DFT results

According to r2SCAN, Rh2Si in Pnma has a formation energy from the elements of -0.74 eV atom⁻¹.

According to HSE06, Ag2HgSiSe4 in I-42m has a theoretical Eg (direct) of 0.96 eV and a theoretical band gap including spin-orbit coupling of 0.88 eV.

According to HSE06, AgVP2Te6 in P1 has a theoretical bandgap of 0.93 eV.

According to r2SCAN+rVV10, Cu2HgGeTe2Se2 in C2 has a theoretical density of 6.63 g/cc, an E_hull (compound itself excluded from the hull) of 21 meV/atom and an energy of cohesion of 3.12 eV atom⁻¹.

At the HSE06 level, BaSn(PO4)2 in C2/m shows a theoretical bandgap of 5.94 eV. Measurements on it find an optical gap of 3.65 eV (UV absorption edge, UV-Vis absorption).

At the HSE06, as a correction to r2SCAN+rVV10 level, the (010) surface of CsYHgSe3 in Cmcm (remark: about 2.3 eV more on a face of like energy) shows an IP (HSE06) of 3.36 eV and an electron affinity χ of the lowest-energy surface calculated with HSE06 of 0.96 eV.

According to HSE06, RbLa2CuW4O16 in P1 has a theoretical bandgap of 3.23 eV.

At the r2SCAN level, a neutral Bi vacancy in Sr3Pd2Bi3 in Cmcm (Bi-rich) shows an E_form of 1.65 eV.

At the r2SCAN level, SnP4O12 in Pbcn shows a total magnetic moment per atom of 0.00 μB/atom.

At the an optimally tuned hybrid with spin-orbit coupling level, rhombohedral MoS2 shows a theoretical bandgap of 1.28 eV.

At the r2SCAN level, TlDy6S4 in Cmcm shows a V/N of 23.3 A^3/atom.

According to r2SCAN, MgCoNi intermetallic in Cmcm has a largest atom-resolved magnetic moment of 1.84 μB, a saturation magnetization of 0.62 T, an abs((N_↑ − N_↓)/(N_↑ + N_↓)) at EF of 45 % and an energetic preference for ferromagnetism over the lowest-lying alternative ordering of 11 meV per magnetic atom.

According to the study of doping limits (r2SCAN+rVV10, against HSE06's band edges), CuGaSiSe4 in I-4 has a lowest Fermi level attainable by p-type doping, referenced to the VBM of 0.18 eV and an n-type doping limit below the conduction band minimum of 1.17 eV.

According to r2SCAN, TeF4 in P2_12_12_1 has a V/N of 15.6 A^3/atom. In the lab, it shows a volume of 16.07 Å³/atom (diffraction).

According to the study of a defect (r2SCAN, against HSE06's band edges, with one trapped carrier's self-interaction removed), the Na_{Ca} defect in CF-type CaAl2O4 has a mid-gap defect formation energy in the most favourable chemical-potential limit of -1.09 eV.

At the r2SCAN+rVV10 level, the C_{i} defect in sodium praseodymium selenide (NaPrSe2) in R-3m (remark: 4f moments left out) shows a binding energy for single-C insertion of -4.60 eV, a ΔV_rel(C_i) of 13.8 Å^3 and a change in total magnetization of the cell upon insertion of one C atom of 2 μB.

According to r2SCAN, the V_{Pd}^{×} defect in zirconium palladium germanide (ZrPdGe) in Pnma has a change in net spin moment caused by a single vacancy of 0.00 μB.

According to r2SCAN, gadolinium fluoride (GdF3) in Fm-3m has a theoretical density of 8.10 g/cc, an E_hull (compound itself excluded from the hull) of 245 meV/atom and an energy of cohesion of 5.83 eV atom⁻¹. In experiments on GdF3 (Pnma), the density is 7.047 g/cm³.

According to r2SCAN, calcium titanium ruthenium oxide (Ca7TiRu16O48) in P31m has a formation energy from the elements of -1.65 eV atom⁻¹.

According to r2SCAN+rVV10, the (100) surface of Si4TeS in P2_1/m has a workfunction of 4.33 eV.

At the r2SCAN level, the (121) surface of orthorhombic LaFeO3 in Pnma (remark: perhaps lowered by a distortion) shows a surface energy per unit area of 1.09 J m-2.

According to HSE06, ilmenite-type ZnSiO3 in R-3 has a theoretical Eg (direct) of 6.17 eV.

At the r2SCAN level, CaMg8 intermetallic in I4/mmm shows a formation energy from the elements of 0.00 eV atom⁻¹.

According to r2SCAN, the (0001) surface of yttrium rhodium silicide (Y4Rh9Si5) in R-3m has a surface energy per unit area of 1.80 J m-2.